First-principles data

At the PET-OMAD-S (machine-learned potential) level, PtPdZn2 in Pmmm, No. 47 (-1% biaxial strain in the (001) plane) shows a volume of 13.7 Å³ per atom.
At the PET-MAD-S 1.6 (machine-learned potential) level, Li2TaNbO6 in R-3, No. 148 (+1.5% uniaxial strain along [11-20]) shows a volume of 10.7 Å³ per atom.
According to LDA, ZnSnO2 in P4mm, No. 99 has a volume of 15.9 Å³ per atom.
According to GFN1-xTB (tight binding), molybdenum sulfoselenide (MoSeS) in P-3m1, No. 164 (+1.2% biaxial strain in the (0001) plane) (remark: doubtful: it relaxed to a cell whose proportions differ from the given one's by over 8%) has a volume of 19.5 Å³ per atom.
According to r2SCAN, Ti3MoCN in Imm2 (-1.5% uniaxial strain along [010]) has a volume of 12.7 Å³ per atom.
At the SevenNet-0 (machine-learned potential) level, ordered AlP0.25As0.75 in Amm2, No. 38 shows a volume of 22.8 Å³ per atom.
Experimentally, PdBi (P63/mmc) has a volume of 22.04 Å³/atom (diffraction). At the MS2 level, PdBi in P6_3/mmc, No. 194 shows a volume of 22.1 Å³ per atom.
At the PBE level, CaCrCl5 in C2/c shows a volume of 24.2 Å³ per atom.
When LiTaO3 (R3c) is measured, the volume is 10.56 Å³/atom (diffraction). According to RPBE, ilmenite-type lithium metatantalate has a volume of 11.9 Å³ per atom.
According to PET-MAD-S 1.6 (machine-learned potential), ordered Sn0.4375Ge0.1875Si0.375 in Pm, No. 6 has a volume of 26.9 Å³ per atom.
According to rSCAN, Pb3F5Br in Cmc2_1, No. 36 (at 4.5 GPa) has a volume of 17.2 Å³ per atom.
According to SevenNet-l3i5 (machine-learned potential), Cu4AlGa3O8 in P-3m1, No. 164 has a volume of 11.1 Å³ per atom.
According to PET-OMat-S (machine-learned potential), InGaPSb in R3m, No. 160 has a volume of 28.4 Å³ per atom.
At the MACE-MPA-0 (machine-learned potential) level, Hf5MoCN5 in P3m1, No. 156 (at 8 GPa) shows a volume of 11.3 Å³ per atom.
At the RPBE level, In3AlSb4 in Pmm2 shows a volume of 36.1 Å³ per atom.
At the LDA level, ordered Mg0.5Zn0.5O in P3m1, No. 156 shows a volume of 11.6 Å³ per atom.